Calculated properties

At the PBEsol level, NaLi2SbBr6 [R-3, no. 148] (at the lattice parameters of NaLi2AsBr6) (remark: without LO-TO splitting) shows a highest phonon wavenumber at q = 0 (without LO–TO splitting) of 293 1/cm.

According to MACE-MPA-0 (machine-learned potential), Sn5ZnS3Se3 [R3] (remark: without LO-TO splitting) has a highest phonon wavenumber at q = 0 (without LO–TO splitting) of 205 1/cm.

At the r²SCAN+D3(BJ) level, tungsten thiotetrachloride (WSCl4) [P-1, no. 2] (at 2 gigapascals) (remark: without LO-TO splitting) shows a highest phonon wavenumber at q = 0 (without LO–TO splitting) of 575 1/cm.

According to r2SCAN, Ti2N2O [Cmc2_1, no. 36] (remark: without LO-TO splitting) has a highest phonon wavenumber at q = 0 (without LO–TO splitting) of 880 1/cm.

According to PBEsol, ScCuCoGa [F-43m, no. 216] (at the lattice parameters of ScIrCoGa) (remark: without LO-TO splitting) has a highest phonon wavenumber at q = 0 (without LO–TO splitting) of 263 1/cm.

At the r2SCAN level, tetragonal hafnium oxide (biaxially strained by -3% in the (110) plane) (remark: without LO-TO splitting) shows a highest phonon wavenumber at q = 0 (without LO–TO splitting) of 725 1/cm. As measured, unstrained HfO2 (P21/c) has a highest zone-centre phonon of 773 cm⁻¹ (Raman scattering).

At the PBEsol level, Ti5MoCo4 [P4/mmm, no. 123] (remark: without LO-TO splitting) shows a highest phonon wavenumber at q = 0 (without LO–TO splitting) of 339 1/cm.

At the HSE06 level, La2BiO2 [I4/mmm, no. 139] (remark: without LO-TO splitting) shows a highest phonon wavenumber at q = 0 (without LO–TO splitting) of 440 1/cm.